DFT results

Task: estimate the HSE06@PBE result for a two-dimensional crystal of molybdic oxide-II in P2_1/m (2-layer-thick film).
Answer: theoretical direct band gap 4.188 eV
When MoO3 (orthorhombic alpha-MoO3, Pnma) is measured, the smallest direct gap is 3.2 eV (nanostructure, diffuse reflectance spectroscopy).

Q: What does PBEsol give for the (11-20) N2NbTa surface in P-6m2 (7.4 Å thick)?
A: The ⟨dNN⟩ is 2.090 Å, the film thickness measured between the outermost atomic centers is 5.866 Å and the minimum distance between any two atoms is 1.998 Å.

Task: estimate the rev-vdW-DF2 result for HfPtS2Te2 in Pm.
Answer: density of states within about 0.2 eV of the Fermi energy 0.108 states/eV per atom

Task: estimate the PBEsol result for Al-site In (InAl) (next to 8 Al and 4 Ta) in Al5Ta3 in P4/mmm (1 in every 20 substituted).
Answer: unit-cell parameter a 3.956 Å, c 8.289 Å, ⟨d⟩ from the doped site to its 12 NNs 2.899 Å and lattice volume change on a per-atom basis 1.139 %

Q: What does MS2 give for the (100) surface of Ga4AlP4As in Imm2 (5.8 Å film)?
A: The ionization potential (IP) is 5.5 eV.

Task: estimate the LDA result for rock-salt indium(III) nitride in Fm-3m (remark: doubtful).
Answer: density of states within about 0.2 eV of the Fermi energy 0.030 states/eV per atom

Q: What does PET-OMat-S (machine-learned potential) give for the (11-20) Mg4SSe3 surface in P-6m2 (8.9 Å thick)?
A: The surface energy γ is 0.4 J m⁻².

Task: estimate the PBEsol result for the (100) AlB2N3 surface in I-4m2 (4.1 Å thick).
Answer: ionization potential (IP) 5.3 eV